Crystal, Space group, System, Theory, Bulk modulus K [GPa], measured
Ti, P6/mmm, -, PBEsol, 122, bulk modulus = 107 GPa (equation of state from high pressure-temperature diffraction)
Lu3PbC, Pm-3m, on the lattice of Lu3SnC, PBEsol, 99, -
InCuPdZr, F-43m, -, PET-OMat-S (machine-learned potential), 127, -
C4I2F6Te, C2/c, -, SevenNet-0+D3(BJ) (machine-learned potential), 10, -
KNaCu2S2, Pnnm, -, PET-OMat-S (machine-learned potential), 45, -
CuBaPSe4, I-4, -, SevenNet-l3i5 (machine-learned potential), 26, -
Pd4Co4Mn, I4/mmm, with the lattice vectors of MnCo4Ni4, MACE-MPA-0 (machine-learned potential), 433, -
L11 CuPt, -, -, SevenNet-l3i5 (machine-learned potential), 183, -